At the PBE+D3(BJ) level, a 2D sheet of 2H-NbS₂ (2 layers thick) shows a work function φ of 6.10 eV. According to LDA, SiGe7 (P-43m) has a ΔEf of 0.01 eV per atom. At the r2SCAN+D3(BJ) level, As substituting for Te in WHfSe2Te2 (P-6m2) (1 in 8) shows a density of states N(E) averaged over approximately EF ± 0.4 eV of 0.362 states/eV per atom. At the HSE03 level, a 2D sheet of Ge₅SiP₆ shows an electron affinity (EA) of 3.66 eV. According to r²SCAN, an Al₂InGa₃Sb₆(010) slab (Cm) (6.6 Å thick) has a specific surface energy of 0.61 J m⁻². According to PBEsol, V_Ti× in cubic perovskite SrTiO₃ (calculated in a cell of 35 atoms) (remark: doubtful) has a total spin magnetic moment of the cell of 4 μB. According to r²SCAN, an ordered Ga₀.₂Al₀.₈P(100) slab (I-4m2) (7.8 Å thick) has an electron affinity (EA) of 4.26 eV. At the r²SCAN level, Zr_Hf (6-fold site) in ordered HfSSe₀.₅Te₀.₅ (P3m1) (site fraction 1/8) shows a density of states N(E) averaged over approximately EF ± 0.4 eV of 0.170 states/eV per atom. At the PBE level, an ordered Na₀.₅K₀.₅Cl(11-20) slab (R-3m) (6.4 Å thick) shows an electron affinity (EA) of 1.72 eV. When GaSe (trilayer, P-6m2) is measured, the band gap is 2.3 eV (few layers, film, 3 layers, scanning tunnelling spectroscopy). At the PBEsol+D3(BJ) level, a 2D sheet of 2H ε-GaSe (2 layers thick) shows a computed energy band gap of 1.39 eV. At the LDA level, TiMo₃Fe₈ (P3m1) shows a lattice constant a of 4.600 Å, a unit-cell edge length c of 7.458 Å, a density of 9.507 g/cc, a nearest-neighbor distance averaged over all atoms of 2.386 Å and an average distance from Mo to its 16 nearest neighbors of 2.717 Å. According to PBE+D3(BJ), a 2D sheet of ordered Zr₀.₅Ti₀.₅Se₂ (P2/m) (4 layers thick) has a work function φ of 5.35 eV. According to AM05, P_S× in Li₃PS₄ (I-42m) (calculated in a cell of 32 atoms) has a total spin magnetic moment of the cell of 0.998 μB and a highest spin moment of any atom of 0.307 μB. According to PBE0, BiSbBr₆ (C2) has a computed energy band gap of 3.64 eV. At the SevenNet-l3i5 (machine-learned potential) level, a FeAl(110) slab (Pm-3m) (10.2 Å thick) shows a specific surface energy of 1.55 J m⁻². At the r²SCAN level, PtNiGe (Pmmn) shows a density of states N(E) averaged over approximately EF ± 0.2 eV of 0.466 states/eV per atom.